Simulation summary

Calculations on the (110) surface of K2GaAlTe4 [I-42m] with r2SCAN+rVV10 yield an E<sub>vac</sub> − E<sub>VBM</sub> of 3.33 eV. With r²SCAN, we obtain for Ba10As2Se7 [P21/c] a theoretical E<sub>g</sub> of 1.14 eV. With r2SCAN+D4, we obtain for Bi2SeS2 [P21/m] a hydrogenic donor binding energy of 2.1 meV, an effective Bohr radius of a hydrogenic donor of 69.4 angstrom and a static permittivity ε<sub>s</sub> in the screened Coulomb potential of a point charge of 50.8. With HSE06, with the vacuum from r2SCAN+rVV10, we obtain for a (110)-oriented chalcopyrite cadmium silicon diarsenide surface [I-42d, tetragonal] (against: TiO2) a HSE06 ionisation potential (IP) of 5.30 eV and a HSE06 electron affinity of 3.79 eV. Experiment gives CdSiAs2 (chalcopyrite, I-42d) an electron affinity of 3.85 eV. With r2SCAN+rVV10, we obtain for KWO<sub>3</sub> [Pm-3m, cubic] a shear modulus μ of 140 GPa and a modulus of elasticity of 348 GPa. Calculations on Mg<sub>2</sub>Ge<sub>3</sub>O<sub>8</sub> [P4<sub>3</sub>32, cubic] (element: Mg, temperature: 1200, vacancies: 2) with PET-MAD, by classical dynamics yield a base-10 logarithm of the magnesium tracer diffusivity D* (or its upper bound) at 1200 K and 2% vacancies on the Mg sublattice, by MD using a universal MLIP of -6.43 cm²/s, a log₁₀ σ_Mg (ionic, 1200 K, 2% of Mg sites vacant, universal-potential MD, value or upper limit) of -1.23 S/cm and an Arrhenius barrier E<sub>act</sub> for Mg diffusion at a vacancy fraction of 2% on Mg sites, by MD with a universal ML force field of 0.43 eV. Calculations on Ag7(SeO4)4 [Pm] with r²SCAN (remark: the magnetic order is undecided) yield a maximum local magnetic moment of 0.21 μB, a magnetization of 0.03 T, a magnitude of the spin polarisation P at the Fermi energy of 77 % and a ferromagnetic stabilization energy relative to the lowest competing magnetic order of 0.0 meV per magnetic atom. With r²SCAN, we obtain for Sc3HfCu8 [P4/mmm] (temperature: 1000, phases: crystal) a crystal volume V at T = 1000 K from ab initio MD of 15.50 Å³/atom. Calculations on a (102)-oriented Pd<sub>3</sub>PbSn<sub>5</sub> surface [P4/nmm, tetragonal] with r²SCAN yield a surface energy γ of 0.61 J/m^2. With r2SCANh, we obtain for Tl4Sr8PdNb11O39F [P4] a theoretical E<sub>gap</sub> with SO coupling of 2.34 eV, a D<sub>calc</sub> of 5.90 g/cm^3 and an energy relative to competing phases of 22 meV atom⁻¹. With r²SCAN, we obtain for a (11-2)-oriented BEL surface [C2/c, monoclinic] (remark: may be polar) a surface energy γ of 1.23 J/m^2. With r²SCAN, we obtain for BaCa<sub>2</sub>H<sub>5</sub>F [P4/nmm, tetragonal] a magnetization M of 0.00 μ_B/atom. With r2SCAN+rVV10, we obtain for Cs2MnAl(CN)6 [Fm-3m] a magnetization M of 0.00 μ_B/atom. With r²SCAN, we obtain for a (10-11)-oriented NiSn<sub>4</sub> surface [P3<sub>1</sub>21, trigonal] (spin-unpolarized) an E<sub>vac</sub> − E<sub>F</sub> of 4.29 eV. Calculations on SrB<sub>2</sub>C<sub>2</sub> [P4/mbm, tetragonal] with r²SCAN yield a shear modulus μ of 95 GPa and a modulus of elasticity of 231 GPa. Calculations on Ca<sub>17</sub>AgMo<sub>5</sub>TcO<sub>36</sub> [P1, triclinic] with r²SCAN yield a cell volume per atom of 13.8 Å³/atom. Calculations on Ta<sub>4</sub>Si<sub>2</sub>Te<sub>5</sub>S<sub>3</sub> [P1, triclinic] with r2SCAN+rVV10 yield an E<sub>f</sub> of -0.61 eV/atom. With r2SCAN+rVV10, we obtain for a (0001)-oriented NaTlSr<sub>3</sub>O<sub>4</sub> surface [R-3m, rhombohedral] a surface energy γ of 0.20 J/m^2. With HSE06, we obtain for LuBi<sub>3</sub>O<sub>6</sub> [R-3, rhombohedral] a theoretical E<sub>g</sub> of 3.61 eV. Calculations on rubidium fluoride [P6<sub>3</sub>/mmc, hexagonal] with r2SCAN+rVV10 yield a bulk elastic modulus of 33 GPa. Experiment gives RbF (Fm-3m) a bulk modulus of 28 GPa (single crystal, from single-crystal elastic constants). Calculations on Gd<sub>15</sub>MnO<sub>24</sub> [C2, monoclinic] with r²SCAN yield a theoretical E<sub>g</sub> of 1.77 eV. With r²SCAN, we obtain for a (110)-oriented NaBaHfTaO<sub>6</sub> surface [F-43m, cubic] a surface energy γ of 1.47 J/m^2. Calculations on K<sub>2</sub>Sr<sub>14</sub>Ge<sub>3</sub>Te<sub>9</sub> [P1, triclinic] with r2SCAN+rVV10 yield a shear modulus μ of 20 GPa and a modulus of elasticity of 50 GPa. Calculations on a (01-18)-oriented ScZr<sub>3</sub>C<sub>3</sub>N surface [R3m, rhombohedral] with learned potential, on a structure that it relaxed and DFT didn't yield an E<sub>ads</sub>(H) from an ML potential on its own relaxed geometry without DFT relaxation of -1.07 eV.